Calculated properties

Compound; Space group; Case; Functional; Remark; Result; observed
Mg₃Sc₂Fe; P4/mmm, #123; -; MACE-MPA-0 (machine-learned potential); -; enthalpy of formation -0.10 eV/atom; -
Ge₅SnS₅Te; P3m1, #156; -; MACE-MPA-0 (machine-learned potential); "doubtful: it relaxed to a cell whose proportions differ from the given one's by over 8%; without LO-TO splitting"; highest phonon wavenumber at q = 0 (without LO–TO splitting) 289 1/cm; -
AlBiO4; Cmmm; -; DFT (PBEsol); -; B0 182 GPa; -
BeZn₂STeSe; C2, #5; -; RS-DDH; -; computed E_gap 2.71 eV; -
Zr₂CuH₂; I4/mmm, #139; -; vdW-DF2; -; computed E_gap 0.00 eV; -
ordered BeSe₀.₅Te₀.₅; P4̄m2, #115; -; r2SCAN meta-GGA; -; εs 8.0; -
Mn₃Pt; P4mm, #99; -; DFT (PBEsol); not the ground state; computed E_gap 0.00 eV; Mn3Pt (cubic L1_2, Pm-3m): band gap 0 eV (metallic, no gap)
Ba₂Sr₃Pd; Immm, #71; -2.4% biaxial (001) strain at constant perpendicular cell length; HSE06 hybrid DFT; without LO-TO splitting; highest phonon wavenumber at q = 0 (without LO–TO splitting) 145 1/cm; -